Simulation summary

crystal  space group  system  functional  result  experimental value
brannerite-type CdV2O6  C2/m  +2% biaxial strain in the (010) plane  PBEsol  lattice constant a 9.564 Å; lattice constant b 3.496 Å; lattice constant c 7.090 Å; density 4.730 g/cm³; mean distance to the nearest neighbour 1.781 Å; shortest distance from V to its first shell of neighbours 1.671 Å  CdV2O6 (C2/m): a = 9.37, c = 6.955 Å (powder X-ray diffraction, on the paper's own axes); unstrained CdV2O6 (C2/m): density 4280 kg/m³
α-Si3N4  P31c  +1% biaxial strain in the (0001) plane  PBE  lattice constant a 7.887 Å; lattice constant c 5.630 Å; density 3.072 g/cm³; mean distance to the nearest neighbour 1.746 Å; shortest distance from N to its first shell of neighbours 1.738 Å; longest distance from N to its first shell of neighbours 1.766 Å  unstrained Si3N4 (α, P31c): a = 7.748 Å (X-ray diffraction), density 3.2 g/cm³ (300 K)
CoScTeSe  #156  -  LDA  lattice constant a 3.684 Å; lattice constant c 6.116 Å; density 7.171 g/cm³; mean distance to the nearest neighbour 2.522 Å  -
PtTiSi$_2$  #31  under biaxial strain of +0.75% in the (001) plane  PBE  lattice constant a 4.073 Å; lattice constant b 5.700 Å; lattice constant c 5.078 Å; density 8.428 g/cm³; mean distance to the nearest neighbour 2.556 Å; shortest distance from Ti to its first shell of neighbours 2.616 Å  -